When cubic ZrO2 [Fm-3m] is calculated with PBE+D3, the formation energy is -3.43 eV/atom. In the lab, ZrO2 (phase not stated) shows a formation enthalpy of -1096.7 kJ/mol. When rutile (TiO2) is calculated with LAK, the cell volume per atom is 10.6 Å³ per atom. When it is measured, the volume is 10.38 Å³/atom (diffraction). We ran r²SCANh on zircon-type YCrO4 and found that its calculated smallest direct band-gap energy Eg,dir is 1.59 eV. When face-centered cubic Ag is calculated with SCAN, the elastic stiffness constant C33 is 132 GPa, the elastic stiffness constant C44 is 46.3 GPa and the elastic stiffness constant C66 is 46.3 GPa. Measurements on it find a C44 of 46.1 GPa (single crystal). When ThOS [P4/nmm, tetragonal] is calculated with PBE0, the unit-cell edge length a is 3.958 angstrom and the c lattice constant is 6.753 angstrom. Experimentally, it has a = 3.963, c = 6.746 Å (PbFCl type). When IrAs3 [Im-3, cubic] is calculated with GGA-PBEsol, the calculated smallest direct band-gap energy Eg,dir is 0.17 eV. When pyrite-type RuS2 [Pa-3, cubic] is calculated with r²SCAN0, the cell volume per atom is 14.6 Å³ per atom. When RuS2 (Pa-3) is measured, the volume is 14.72 Å³/atom (diffraction). When alpha-Sn [Fd-3m] is calculated with revPBE, the unit-cell edge length a is 6.710 angstrom. Experiment gives it a = 6.489 Å (diamond structure). We ran GLLB-SC on LiSrBO3 [P2_1/c, monoclinic] (using the r²SCAN-relaxed structure) and found that its calculated band gap Eg is 8.33 eV. Measurements on LiSrBO3 (P21/c) find an optical gap of 5.81 eV (powder, Gd-doped phosphor study, sol-gel, diffuse reflectance). We ran r²SCAN+rVV10 with independent particles and HSE06's gap, where absorption reaches 1 per μm on PbVO3Cl [Pnma, orthorhombic] (geometry: r2SCAN-rVV10) (remark: by direct transitions alone, 0.16 eV above the indirect gap) and found that its calculated optical gap E_opt is 3.34 eV. In experiments on PbVO3Cl (Pnma), the band gap is 2.25 eV (powder, diffuse reflectance). We ran G0W0@PBE on cubic Sc2O3 [Ia-3] (on the r2SCAN structure) and found that its calculated smallest direct band-gap energy Eg,dir is 6.34 eV. As measured, it has a band gap of 5.7 eV. When EuZnGeS4 [Fddd] is calculated with LDA, the unit-cell edge length a is 11.899 angstrom, the length of lattice vector b is 19.752 angstrom and the c lattice constant is 19.740 angstrom. In experiments on EuZnGeS4 (Fddd), a = 12.234, b = 20.398, c = 20.682 Å (296 K, diffraction, on the paper's own axes).